BiSbTe3, Sn substituting for Sb in a sheet, 1 in 4 by PBE => calculated widest gap near the Fermi level 0.547 eV, calculated gap between filled and empty levels 0.000 eV
Rb<sub>3</sub>NbO<sub>8</sub> (space group I-42m), point defect P<sub>O</sub> (site 1 of 2), 1/16 substitution by HSE06@PBE => calculated widest gap near the Fermi level 2.269 eV, calculated gap between filled and empty levels 2.269 eV, net spin moment of the cell 1 μB, largest spin moment on one atom 0.260 μB
alpha-B (space group R-3m), neutral B vacancy (7-fold site), 48-atom cell by rSCAN => calculated widest gap near the Fermi level 0.839 eV, calculated gap between filled and empty levels 0.000 eV; vs observed: undoped B (β, R-3m): band gap = 1.5 eV (300 K)
ordered Hf<sub>0.5</sub>Zr<sub>0.5</sub>SiO<sub>4</sub> (space group I-4m2), point defect Vac<sub>Si</sub><sup>0</sup> (site 2 of 2), calculated in a cell of 36 atoms by HSEsol => calculated widest gap near the Fermi level 3.522 eV, calculated gap between filled and empty levels 0.283 eV, net spin moment of the cell 4 μB, largest spin moment on one atom 0.873 μB
ordered Sn<sub>0.5</sub>Ge<sub>0.25</sub>Si<sub>0.25</sub>O<sub>2</sub> (space group C2), point defect Vac<sub>O</sub><sup>0</sup> (next to 1 Ge), calculated in a cell of 24 atoms by PBE => calculated widest gap near the Fermi level 1.329 eV, calculated gap between filled and empty levels 1.329 eV
PbSiC<sub>2</sub> (space group P3m1), point defect Ge<sub>Si</sub> (site 3 of 3), 1/12 substitution by HSE06 => calculated widest gap near the Fermi level 0.668 eV, calculated gap between filled and empty levels 0.668 eV
ordered Sn<sub>0.5</sub>Ge<sub>0.5</sub>Bi<sub>2</sub>Se<sub>2</sub>Te<sub>2</sub>, point defect Sn<sub>Bi</sub><sup>0</sup> (site 2 of 4) in a sheet, calculated in a cell of 28 atoms by PBEsol => calculated widest gap near the Fermi level 0.212 eV, calculated gap between filled and empty levels 0.000 eV
GeSiN<sub>2</sub>O (space group Cm), point defect F<sub>O</sub> (next to 2 Si), 1/6 substitution by PBE+D3(BJ) => calculated widest gap near the Fermi level 3.342 eV, calculated gap between filled and empty levels 0.000 eV
Ag<sub>2</sub>Ti<sub>3</sub>TeP<sub>6</sub>O<sub>24</sub> (space group R3) by HSE06 => calculated widest gap near the Fermi level 3.382 eV, calculated gap between filled and empty levels 3.382 eV
zinc-blende aluminum nitride, point defect Ge<sub>Al</sub>, 1/27 substitution by revPBE+D3 => calculated widest gap near the Fermi level 3.250 eV, calculated gap between filled and empty levels 0.000 eV; vs observed: undoped AlN (zincblende, F-43m): band gap = 5.34 eV
ordered Ta<sub>1.5</sub>Nb<sub>0.5</sub>O<sub>5</sub> (space group Pm) by LDA => calculated widest gap near the Fermi level 1.937 eV, calculated gap between filled and empty levels 1.937 eV
BiSbSe2Te, sheet by PBE => calculated widest gap near the Fermi level 0.896 eV, calculated gap between filled and empty levels 0.896 eV
cadmium thioaluminate (space group I4<sub>1</sub>/amd), point defect In<sub>Cd</sub>, 1/4 substitution by LAK => calculated widest gap near the Fermi level 2.876 eV, calculated gap between filled and empty levels 0.000 eV; vs observed: undoped CdAl2S4 (tetragonal, I-4): band gap = 4.2 eV (approximate)
zinc-blende GaP (space group F-43m), neutral O interstitial, 32-atom cell by HSE06@PBE => calculated widest gap near the Fermi level 2.050 eV, calculated gap between filled and empty levels 2.050 eV; vs observed: undoped GaP (zinc-blende, F-43m): band gap = 2.3 eV (indirect)
Mg<sub>6</sub>Zn<sub>6</sub>S<sub>5</sub>ClSe<sub>6</sub> (space group Cm), two solute atoms near each other by PBE => calculated widest gap near the Fermi level 1.316 eV, calculated gap between filled and empty levels 0.000 eV
LiCrS2 (space group C2/m) by r²SCANh => calculated widest gap near the Fermi level 2.137 eV, calculated gap between filled and empty levels 2.137 eV, largest spin moment on one atom 2.934 μB; vs observed: LiCrS2 (P-3m1): ordered moment = 2.26 μB (for Cr, by neutron scattering)
2H-SiC (space group P63mc), neutral Si-on-C antisite, under -0.75% of biaxial strain in the (0001) plane, 36-atom cell by PBEsol => calculated widest gap near the Fermi level 1.287 eV, calculated gap between filled and empty levels 1.287 eV; vs observed: undoped SiC (2H, P63mc): band gap = 3.2 eV
ordered W<sub>0.5</sub>Mo<sub>0.5</sub>O<sub>3</sub> (space group P4/nmm), point defect F<sub>O</sub> (next to 1 Mo), 1/24 substitution by r2SCAN => calculated widest gap near the Fermi level 0.482 eV, calculated gap between filled and empty levels 0.000 eV
GeSi<sub>2</sub>N<sub>4</sub> (space group P2<sub>1</sub>/m), point defect H<sub>i</sub><sup>0</sup>, calculated in a cell of 28 atoms by LDA => calculated widest gap near the Fermi level 2.494 eV, calculated gap between filled and empty levels 0.000 eV
zinc-blende SnC (space group F-43m), B substituting for Sn, 25% B by PBE+D3(BJ) => calculated widest gap near the Fermi level 1.300 eV, calculated gap between filled and empty levels 0.000 eV
LuNaSSe (space group I4<sub>1</sub>md) by PBE0 => calculated widest gap near the Fermi level 3.518 eV, calculated gap between filled and empty levels 3.518 eV
GeSc<sub>2</sub>Te<sub>4</sub> (space group I-4m2), point defect In<sub>Ge</sub>, 1/5 substitution by r2SCAN (remark: doubtful: the cells may differ in a second way, such as a distortion that only some of them made, so their differences needn't come from the stated change) => calculated widest gap near the Fermi level 0.277 eV
LaYH<sub>2</sub>O<sub>4</sub> (space group Pm) by HSE06@PBE => calculated widest gap near the Fermi level 5.644 eV, calculated gap between filled and empty levels 5.644 eV
ordered InP<sub>0.2</sub>As<sub>0.8</sub> (space group Cm) by HSEsol => calculated widest gap near the Fermi level 0.434 eV, calculated gap between filled and empty levels 0.434 eV